First-principles data

Q: What does HSE06+D3 give for C7H9N (No. 43) (at 1 GPa)?
A: The computed band gap is 5.29 eV.

Q: What does r²SCAN+rVV10 give for ScGaAl2N4 (No. 6) (Pm order with 46% unlike pairs)?
A: The computed band gap is 3.72 eV.

Task: estimate the PBE0 result for ordered Si0.5Sn0.5 (No. 164) (-1% uniaxial strain along [11-20]) (remark: doubtful).
Answer: computed band gap 1.44 eV

Task: estimate the HSE06 result for RbMnAs (P4/nmm) (remark: doubtful: this method may have relaxed the cell to another structure than the given one).
Answer: computed band gap 0.00 eV

Q: What does r²SCAN give for Hf2ZrMo3N6 (No. 189)?
A: The computed band gap is 0.00 eV.

Q: What does r²SCAN give for 2H delafossite CuCrO2 (spins up-down-up-down)?
A: The computed band gap is 1.91 eV.
As measured, CuCrO2 (R-3m) has a band gap of 3.2 eV.

Task: estimate the r²SCAN result for Ta2WCo9 (No. 160) (+1.5% biaxial strain in the (10-10) plane).
Answer: computed band gap 0.00 eV

Task: estimate the HSE06 result for Ca2Cr2O5 (No. 123) (remark: not the ground state; doubtful).
Answer: computed band gap 0.82 eV

Q: What does r²SCAN give for Ta5Mo3 (No. 123)?
A: The computed band gap is 0.00 eV.

Task: estimate the HSE06 result for InGaAs2 (R-3m).
Answer: computed band gap 0.00 eV
In the lab, Ga0.5In0.5As (alloy) shows a band gap of 0.8 eV (polycrystal, 100 K, direct, n = 5e16 to 2.5e18 cm-3, photoconductivity).

Task: estimate the r²SCANh result for SnF4 (C2/c).
Answer: computed band gap 5.19 eV

Task: estimate the PBEsol result for MnRhPd6 (No. 69).
Answer: computed band gap 0.00 eV

Task: estimate the HSE06 result for KLiNb2S6 (No. 146) (+1% biaxial strain in the (10-10) plane).
Answer: computed band gap 2.01 eV

Task: estimate the SCAN0 result for RbZnCrF6 (No. 149).
Answer: computed band gap 7.77 eV

Task: estimate the HSE12s result for zircon LuVO4.
Answer: computed band gap 4.83 eV
When it is measured, the band gap is 3.79 eV (normal-incidence reflectance maximum).

Task: estimate the HSEsol result for tetragonal MoB (+1% uniaxial strain along [001]).
Answer: computed band gap 0.00 eV
In the lab, unstrained MoB (α, I41/amd) shows a band gap of 0 eV (metallic, no gap).